Computed values

Crystal	Space group	System	Theory	Remark	Result	measured
ThDy	Pm-3m	-	SevenNet-0 (machine-learned potential)	not the ground state	V/N 32 Å³ per atom	-
NbWMo	P3m1	pressure: 4 GPa	PW91	-	V/N 16 Å³ per atom	-
SnGe2Si3N8	Pm	+1.2% biaxial strain in the (010) plane	PBE	without LO-TO splitting	maximum zone-center phonon frequency (no LO-TO splitting) 984 cm-1	-
Re2AuGa	P4/mmm	-	LAK	-	electronic DOS in a window of about ±0.2 eV centered on the Fermi energy 0.782 states/eV per atom; avg. Fermi velocity vF 4.562 10⁵ m/s	-
MgZn3O4	Pmm2	at 5 GPa	PBEsol	doubtful	low-frequency dielectric constant 8	-
SrGd2FeS5	I4/mcm	-	PBE+U	-	largest local magnetic moment (spin contribution) 6.880 μB	-
MnNiZn2Te4	Pmm2	(001)-plane biaxial strain: -2%	PBE	doubtful: the k-mesh, or the interpolation on it, may be too coarse	total magnetic moment per atom 0.4 μB/atom	-
GeSi9	Cm	pressure: 1.5 GPa	PBEsol	-	calculated minimum direct energy gap 0.799 eV	-
Ti8Mo4CN3	P-3m1	at the lattice parameters of Zr8Mo4CN3	r2SCAN	-	mean NN distance 2.405 angstrom; mean bond length between the Ti site and its 3 nearest neighbours 2.183 angstrom	-
As2Te3	-	nanosheet, +1.6% in-plane biaxial strain	PBEsol	-	mean NN distance 2.719 angstrom; thickness d from the bottommost to the topmost atom 5.891 angstrom; minimum first-shell distance around Te 2.635 angstrom; maximum first-shell Te–neighbour separation r_max 3.230 angstrom	-
Li4NbO4	I4/m	-1.5% axial strain in the [100] direction	PET-MAD-S 1.6 (machine-learned potential)	-	elastic strain energy 0.546 meV/atom; uniaxial stress (tension positive) -1.034 GPa	-
MgZnO2	R3m	-	LDA	-	V/N 11 Å³ per atom	-
CdI2-type TiTe2	-	pressure: 4 GPa	PBE+D3(BJ)	-	in-plane ρλ product 14.06 10⁻¹⁶ Ω m²	-
SnGeSiS6	Cc	ε_biax = -3% in the (001) plane, all other strains zero	r2SCAN	-	elastic strain energy 9.260 meV/atom; mean in-plane stress (negative in compression) -2.040 GPa	-
LiCr2InF8	I422	(001)-plane biaxial strain: -1.2%	PBE	-	strain along the (001) plane normal 0.604 %	-
ZrMoTi2O8	C222	-	SevenNet-l3i5 (machine-learned potential)	-	min. optical phonon freq. at Γ (imag. as negative) -113.0 cm-1	-
In2AuSb3	Imm2	-	r2SCAN	-	electronic DOS in a window of about ±0.2 eV centered on the Fermi energy 0.430 states/eV per atom; Hill-averaged shear modulus GH 7.69 GPa; Young's modulus E in the Hill approximation 21.88 GPa; νH 0.423; polycrystalline longitudinal elastic wave velocity vl 2.945 km s⁻¹; aggregate shear-wave velocity VS 1.077 km s⁻¹	-
Ba2RuTaO6	P4/mmm	-	PBEsol	-	total magnetic moment per atom 0.1 μB/atom	-
SnSi2Ge3	Imm2	+0.5% uniaxial strain along [001]	r2SCAN	-	elastic strain energy 0.153 meV/atom; uniaxial stress (tension positive) 0.508 GPa	-
rutile-type ZrO2	P42/mnm	-	r2SCAN+rVV10	doubtful: it includes the strain energy of another functional's geometry	total energy with respect to the P21/c structure 73.42 meV/atom	-
LaAgOSe	P3m1	at the lattice parameters of LaAgOTe	HSE06+D3(BJ)	-	calculated energy gap 0.6 eV	-
VWN2	P-6m2	-	rSCAN	-	electronic DOS in a window of about ±0.4 eV centered on the Fermi energy 0.347 states/eV per atom	-
SnO2	P6222	-	r2SCAN	-	V/N 23 Å³ per atom	SnO2 (P42/mnm): volume = 11.92 Å³/atom (diffraction)
ScZrMnCo	P4mm	-	PET-OMat-S (machine-learned potential)	-	Hill-averaged shear modulus GH 48.33 GPa; Young's modulus E in the Hill approximation 124.6 GPa; single-crystal elastic constant C11 173.3 GPa; single-crystal elastic constant C12 79.75 GPa; single-crystal elastic constant C13 58.72 GPa; single-crystal elastic constant C33 152.2 GPa	-